Simulation summary

Q: What does revPBE give for a Co atom occupying a Li lattice site (Co<sub>Li</sub>) in MgLi<sub>6</sub>Cl<sub>8</sub> [I4/mmm] (1 in 12)?
A: The net spin magnetization integrated over the cell is 2 μB and the largest local spin magnetic moment μ<sub>spin</sub> is 1.846 μB.

Q: What does PET-OMAD-S (machine-learned potential) give for TiS2 [P-3m1] (remark: doubtful: it includes the strain energy of another functional's geometry)?
A: The heat of formation is -1.4 eV/atom.
In experiments on TiS2 (P-3m1), the formation enthalpy is -97.3 kcal/mol (α, 298 K).

Q: What does MACE-MPA-0 (machine-learned potential) give for ordered Hf<sub>0.5</sub>Ti<sub>0.5</sub>O<sub>2</sub> [P2<sub>1</sub>/m]?
A: The heat of formation is -3.4 eV/atom.
In the lab, Hf0.5Ti0.5O2 (orthorhombic alpha-PbO2 type, disordered, Pbcn) shows a formation enthalpy of -3.513 eV/atom (powder, 298 K, oxide-melt solution calorimetry with tabulated oxide enthalpies).

Task: estimate the PET-OMat-S (machine-learned potential) result for TaCr4NbC6 [Pmmm].
Answer: heat of formation 0.0 eV/atom

Q: What does PBE+D3(BJ) give for wurtzite SnC [P63mc]?
A: The theoretical direct gap E<sub>g</sub>,dir is 1.101 eV.

Q: What does PBE give for a neutral In vacancy (V<sub>In</sub>) (site 2 of 3) in ordered In<sub>1.5</sub>Ga<sub>0.5</sub>O<sub>3</sub> [R3] (40-atom cell)?
A: The mean outward displacement of first-shell atoms from the defect site is 0.181 angstrom and the maximum atomic displacement in the host lattice is 0.364 angstrom.

Q: What does LDA give for Mo2SSeTe2 [P3m1]?
A: The theoretical maximum bandgap in the neighbourhood of the Fermi energy is 0.433 eV and the theoretical energy gap between occupied and unoccupied states is 0.433 eV.

Task: estimate the PET-OMat-S (machine-learned potential) result for Hf2ZrSn3N8 [C2/m].
Answer: heat of formation -0.7 eV/atom

Q: What does r2SCAN give for an Ag atom occupying an Au lattice site (Ag<sub>Au</sub>) in lithium hexafluoroaurate [R-3] (1 in 4) (remark: doubtful)?
A: The lattice constant a is 4.956 angstrom.

Q: What does PBE give for ordered Mg<sub>0.5</sub>Zn<sub>0.5</sub>Si<sub>0.5</sub>Ge<sub>0.5</sub>O<sub>3</sub> [R3]?
A: The heat of formation is -2.1 eV/atom.

Q: What does PBE give for an ordered In<sub>0.5</sub>Al<sub>0.5</sub>P<sub>0.5</sub>Sb<sub>0.5</sub>(11-20) slab [R3m] (6.5 Å film)?
A: The EA is 4.6 eV.

Task: estimate the PBE result for the (11-20) surface of CoAuIn4 [R-3m] (9.1 Å film).
Answer: WF 4.2 eV

Q: What does MACE-MPA-0 (machine-learned potential) give for Sn<sub>2</sub>TiGeO<sub>8</sub> [P-1]?
A: The heat of formation is -2.1 eV/atom.

Q: What does PBE give for a Ti atom occupying an Y lattice site (Ti<sub>Y</sub>) in fergusonite yttrium orthotantalate [C2/c] (25% Ti)?
A: The net spin magnetization integrated over the cell is 0.999 μB and the largest local spin magnetic moment μ<sub>spin</sub> is 0.873 μB.

Task: estimate the r2SCAN+rVV10 result for an AlIn<sub>2</sub>Cu<sub>3</sub>O<sub>6</sub>(100) slab [C2/m] (15.2 Å film) (remark: doubtful: it includes the strain energy of another functional's geometry).
Answer: specific surface energy 1.5 J/m²

Task: estimate the PET-MAD-S 1.6 (machine-learned potential) result for a Ge<sub>2</sub>SiC(11-20) slab [P3m1] (8.7 Å film).
Answer: specific surface energy 0.6 J/m²

Task: estimate the PBEsol result for a neutral O vacancy (V<sub>O</sub>) (site 1 of 4) in ordered Cd<sub>0.25</sub>Zn<sub>0.75</sub>O [P3m1] (32-atom cell).
Answer: mean outward displacement of first-shell atoms from the defect site -0.141 angstrom and maximum atomic displacement in the host lattice 0.429 angstrom

Q: What does PBE give for a tungsten monophosphide(11-20) slab [P-6m2] (11.3 Å film) (remark: doubtful: it includes the strain energy of another functional's geometry)?
A: The specific surface energy is 2.3 J/m².

Task: estimate the PBEsol result for an ordered W<sub>0.2</sub>Mo<sub>0.8</sub>C(010) slab [Amm2] (14.5 Å film).
Answer: theoretical band-gap energy 0.0 eV

Q: What does PBE+D3(BJ) give for a sheet of TaWS2Se2 [Pm] (2 layers)?
A: The mean nearest-neighbour (NN) spacing is 2.468 angstrom, the distance between the outermost atomic planes is 9.640 angstrom and the mean interlayer distance is 6.173 angstrom.

Q: What does PBEsol give for Al<sub>6</sub>Ga<sub>4</sub>InScN<sub>12</sub> [P1] (remark: doubtful: it relaxed to a cell whose proportions differ from the given one's by over 8%)?
A: The cell volume per atom is 11 A^3/atom.

Q: What does r2SCAN give for a sheet of Pd2TeSe3 [P21] (1 layer) (remark: doubtful)?
A: The valence band maximum below the vacuum level is 5.4 eV.

Q: What does MACE-MPA-0 (machine-learned potential) give for a Ti<sub>2</sub>LiO<sub>4</sub>(010) slab [Imm2] (6.0 Å film)?
A: The specific surface energy is 0.6 J/m².

Q: What does optB88-vdW give for Si<sub>8</sub>C<sub>7</sub>Ge [Pm]?
A: The mean density of states in a window of roughly ±0.4 eV centred on E<sub>F</sub> is 0.079 states/eV per atom.

Task: estimate the PBEsol result for a Ga atom occupying a Si lattice site (Ga<sub>Si</sub>) (site 2 of 2) in α-trisilicon tetranitride [P31c] (1 in 12).
Answer: substitution energy 3.7 eV

Q: What does PBEsol give for a GeSiCSn(11-20) slab [R3m] (9.4 Å film)?
A: The mean density of states in a window of roughly ±0.2 eV centred on E<sub>F</sub> is 0.326 states/eV per atom.

Q: What does LDA give for CuH<sub>2</sub> [P4<sub>2</sub>/mnm]?
A: The lattice constant a is 4.189 angstrom, the cell parameter along the c axis is 2.386 angstrom, the calculated density is 5.200 g/cm³, the mean nearest-neighbour (NN) spacing is 1.671 angstrom and the separation of the closest pair of atoms is 1.671 angstrom.

Q: What does PBE give for niobyl phosphate [P4/nmm]?
A: The C<sub>44</sub> is 34.04 GPa, the VRH Poisson's ratio is 0.241, the v<sub>L</sub> (polycrystal) is 6.144 km s⁻¹, the transverse acoustic velocity v<sub>T</sub> in polycrystalline form is 3.588 km s⁻¹ and the Debye temperature derived from elastic moduli is 508.2 K.

Task: estimate the LDA result for an Al atom occupying a Mo lattice site (Al<sub>Mo</sub>) in ordered W<sub>0.5</sub>Mo<sub>0.5</sub>S<sub>0.5</sub>Te<sub>1.5</sub> [P3m1] (1 in 4).
Answer: theoretical energy gap between occupied and unoccupied states 0.000 eV

Q: What does PBE give for GeSi3 [R3m] (remark: doubtful: the k-points may have missed a band edge, or a crossing of bands)?
A: The theoretical maximum bandgap in the neighbourhood of the Fermi energy is 0.577 eV and the theoretical energy gap between occupied and unoccupied states is 0.577 eV.

Task: estimate the PET-OMat-S (machine-learned potential) result for hexagonal molybdenum(IV) telluride (remark: doubtful: it includes the strain energy of another functional's geometry).
Answer: heat of formation -0.3 eV/atom
Measurements on MoTe2 (P21/m) find a formation enthalpy of -84 kJ/mol (powder, 298.15 K, quoted from O'Hare and Hope).

Task: estimate the LDA result for a (001) film of PtAs2 (about 11 Å thick).
Answer: mean density of states in a window of roughly ±0.2 eV centred on E<sub>F</sub> 0.409 states/eV per atom